Within PET-OMAD-S (machine-learned potential), MgCd2SeTe2 (space group #156) is found to have an elastic stiffness c44 of 11.29 GPa, a ν_VRH of 0.354, a polycrystalline longitudinal sound velocity of 3.366 km s⁻¹, a transverse acoustic velocity v_T in polycrystalline form of 1.600 km s⁻¹ and an elastic-constant Debye temperature T_D of 169.5 K.
Within LDA, RbCrS2 (rubidium chromium sulfide) (space group #160) (-1% biaxial strain parallel to (10-10)) is found to have a cell volume per atom of 19.7 A^3/atom.
GeSi4 (space group #119) was studied in GGA-PBEsol, where its cell volume per atom equals 20.5 A^3/atom.
NaAlMo2O8 (sodium aluminum molybdenum oxide) (space group #164) was studied in GGA-PBEsol (remark: doubtful), where its m_h* (harmonic average over directions) equals 2.420 m_e.
intermetallic TiV2Cr (space group #123) was studied in N12-SX, where its theoretical electronic band gap equals 0.00 eV.
La2YLuO6 (space group P21/c) was studied in MACE-MPA-0+D3(BJ) (machine-learned potential), where its formation energy per atom equals -3.77 eV/atom.
Within B3PW91, BeZn4SSe4 (space group #160) is found to have a theoretical E_g^dir of 3.094 eV.
Within r²SCAN, Li6SbAs (space group #187) (1/1 superlattice) is found to have a theoretical electronic band gap of 0.83 eV.
rhombohedral MoB2 (pressurized to 5 GPa) was studied in r²SCAN, where its density of states within about 0.2 eV of the Fermi energy equals 0.293 states/eV per atom.
intermetallic W2PtAg (space group #38) was studied in r2SCAN+SOC, where its formation energy per atom equals 0.41 eV/atom.
Within r²SCAN, Ta2O5 (tantalum oxide) (space group #65) (initial space group Cmmm) is found to have a cell volume per atom of 13.8 A^3/atom. Experiment gives Ta2O5 (Pmmm) a volume of 12.73 Å³/atom (diffraction).
intermetallic Ta2CoRu5 (space group #139) was studied in r²SCAN, where its lattice constant a equals 5.428 Å, its unit cell dimension c equals 7.656 Å, its ρ equals 13.63 g/cm³, its mean nearest-neighbour (NN) spacing equals 2.710 Å, its smallest first-neighbour distance of ruthenium equals 2.710 Å and its distance from ruthenium to the furthest atom in its first coordination sphere equals 2.714 Å.
intermetallic NbAuAl2 (space group #123) (in the NbRhAl2 lattice) was studied in HSE, where its density of states within about 0.2 eV of the Fermi energy equals 0.281 states/eV per atom and its Fermi-surface average of v_F equals 6.620 10⁵ m/s.
Cs2CdBr (space group Cmcm) was studied in GGA-PBEsol (remark: doubtful: two programs disagree under PBEsol), where its cell volume per atom equals 49.8 A^3/atom.
Within r²SCAN, Ca2SnGeTe4 (space group #10) is found to have a m_h* (harmonic average over directions) of 0.329 m_e.
MgCdO2 (space group R3m) was studied in GGA-PBEsol, where its Voigt–Reuss–Hill shear modulus equals 28.37 GPa, its Young's modulus (Voigt–Reuss–Hill average) equals 78.26 GPa, its energy relative to the R-3m phase equals 86.65 meV/atom, its ν_VRH equals 0.380 and its polycrystalline longitudinal sound velocity equals 5.401 km s⁻¹.